DFT results

When CePO4 in P21/c is calculated with rVV10, the net magnetization is 0.17 μB/atom.
Experimentally, MgCu2 (Fd-3m) has a volume of 14.42 Å³/atom (diffraction). When cubic MgCu$_2$ in Fd$\bar{3}$m, No. 227 is calculated with PET-MAD (a learned potential that was trained on r2SCAN), at its own relaxed structure and not DFT's, the cell volume per atom is 14.0 Å3/atom.
We ran DD-RSH-CAM with spin-orbit coupling on tetragonal K$_3$NaSn$_3$Se$_8$ in P4/nbm, No. 125 (geometry: r2SCAN-rVV10) and found that its calculated lowest direct bandgap is 2.94 eV.
We ran vdW-DF-cx on trigonal MnBr$_2$ in P$\bar{3}$m1, No. 164 (remark: in its own antiferromagnetic order) and found that its net magnetization is 0.00 μB/atom.
When cubic Hf3N4 in I-43d is calculated with r2SCAN+D4, the E$_f$ is -1.86 eV/atom.
We ran rev-vdW-DF2 on half-Heusler TiNiSn and found that its E$_f$ is -0.56 eV/atom.
In the lab, BaCrO4 (Pnma) shows a volume of 15.38 Å³/atom (diffraction). When barite-type BaCrO$_4$ is calculated with optB86b-vdW, the cell volume per atom is 15.2 Å3/atom.
When scheelite LiYF$_4$ is calculated with r2SCANh, the E$_f$ is -4.10 eV/atom.
When cubic Eu$_3$S$_4$ in I$\bar{4}$3d, No. 220 is calculated with rev-vdW-DF2, the net magnetization is 2.71 μB/atom.
Measurements on YRh (Pm-3m) find a = 3.41 Å (CsCl type, 298 K). When B2 YRh in Pm$\bar{3}$m, No. 221 is calculated with rev-vdW-DF2, the lattice parameter a is 3.408 Å.
Experiment gives ZnCo2O4 (Fd-3m) a = 8.06 Å (spinel). We ran DFT-PBE on ZnCo2O4 in Fd-3m and found that its lattice parameter a is 8.152 Å.
Experiment gives AgCl (Fm-3m) an electronic permittivity of 3.97 (low temperature). We ran DFT-r2SCAN on rock-salt AgCl (geometry: r2SCAN-rVV10) and found that its optical dielectric constant is 4.60.
We ran r2SCAN+D3 on cubic LaPdBi in F$\bar{4}$3m, No. 216 and found that its elastic tensor component C$_{33}$ is 142 GPa, its elastic tensor component C$_{44}$ is 31.2 GPa and its elastic tensor component C$_{66}$ is 31.2 GPa.
Experimentally, KBr (Fm-3m) has a static permittivity of 4.78 (NaCl structure). We ran r2SCAN+D3 on rock-salt KBr in Fm$\bar{3}$m, No. 225 and found that its static ε$_r$ is 4.6.
We ran BLYP on monoclinic Ca$_2$AlTaO$_6$ in P2$_1$/c, No. 14 and found that its lattice parameter a is 5.440 Å, its b-axis lattice constant is 5.521 Å, its c lattice constant is 9.442 Å and its crystallographic angle β is 125.04 °.
Experimentally, Pd2MnSn (Fm-3m) has a saturation moment per atom of 1.06 μB (L2_1). When Pd2MnSn in Fm-3m is calculated with optB86b-vdW, the net magnetization is 1.03 μB/atom.
As measured, ZrO2 (Fm-3m) has a zone-centre TO phonon of 354 cm⁻¹ (fluorite). When cubic ZrO$_2$ is calculated with rev-vdW-DF2, the ω$_{TO}$(Γ) is 243 1/cm.
Measurements on Sr(NO3)2 (Pa-3) find a refractive index of 1.586 (single crystal, at 589 nm). We ran r2SCAN with independent particles and HSE06's gap, at 589 nm on cubic Sr(NO$_3$)$_2$ in Pa$\bar{3}$, No. 205 (geometry: r2SCAN) and found that its refraction index is 1.66 and its n$_{max}$ − n$_{min}$ is 0.000.
Experimentally, FeGa3 (P42/mnm) has a formation enthalpy of -99.2 kJ/mol, or -0.257 eV/atom (powder, 298 K, direct synthesis calorimetry). We ran r2SCAN+D3 on FeGa3 in P42/mnm and found that its E$_f$ is -0.12 eV/atom.
Experimentally, La (P63/mmc) has a bulk modulus of 28 GPa (293 K, adiabatic). When dhcp La in P6$_3$/mmc, No. 194 is calculated with r2SCAN+rVV10, the bulk modulus is 23 GPa.
We ran DFT-r2SCAN on monoclinic Zn$_2$MoO$_4$(TeO$_3$) in P2$_1$, No. 4 and found that its crystal cohesive energy is 4.49 eV/atom.
We ran r2SCAN+D4 on BiMg2VO6 in Pnma and found that its calculated lowest direct bandgap is 3.72 eV.
As measured, BiTeI (P3m1) has a highest zone-centre phonon of 150 cm⁻¹ (trigonal layered ambient-pressure phase, single crystal, polarised Raman spectroscopy). We ran vdW-DF3-opt2 on BiTeI in P3m1 (remark: without LO-TO splitting) and found that its highest Γ-point phonon frequency is 148 1/cm.
In the lab, Ga2O3 (C2/m) shows a formation enthalpy of -1080 kJ/mol (298 K). We ran SCAN on monoclinic Ga$_2$O$_3$ and found that its E$_f$ is -2.04 eV/atom.